Computed values

Compound, Space group, System, Method, Result, measured
Mg4VN4, P-43m, -, HSEsol, net magnetic moment 0.11 μB/atom, -
TlAl2CAs, P4mm, -, DFT-PBEsol, lattice constant a 3.844 Å; lattice constant c 6.823 Å; density 5.686 g/cm³; mean distance to the nearest neighbour 2.262 Å; shortest distance from As to its first shell of neighbours 2.505 Å; longest distance from As to its first shell of neighbours 2.505 Å, -
HfZrSe4, P21/m, -, DFT-PBEsol, density 6.102 g/cm³; mean distance to the nearest neighbour 2.582 Å; lattice constant a 7.445 Å; lattice constant b 5.300 Å; lattice constant c 8.077 Å; β of the conventional cell 90.16 °, -
ordered Hf0.5Zr0.5N, P4/nmm, -, SCAN, density of states within about 0.4 eV of the Fermi level 0.295 states/eV per atom, -
NaLi3H8N4, C2, at 4.5 GPa, DFT-PBEsol, longest distance from N to its first shell of neighbours 1.031 Å; change in volume -15.26 %, -
rhombohedral Sb, R-3m, at 1.5 GPa, MS2, volume 28.5 Å³/atom, "Sb (R-3m) at ambient pressure: volume 29.99 Å³/atom (78 K, diffraction)"
SbBN2, P-6m2, -, optB86b-vdW, formation energy 1.44 eV/atom, -
CsInO2, P63/mmc, at 8 GPa, WC, hole mass (harmonic mean over directions) 0.911 m_e, -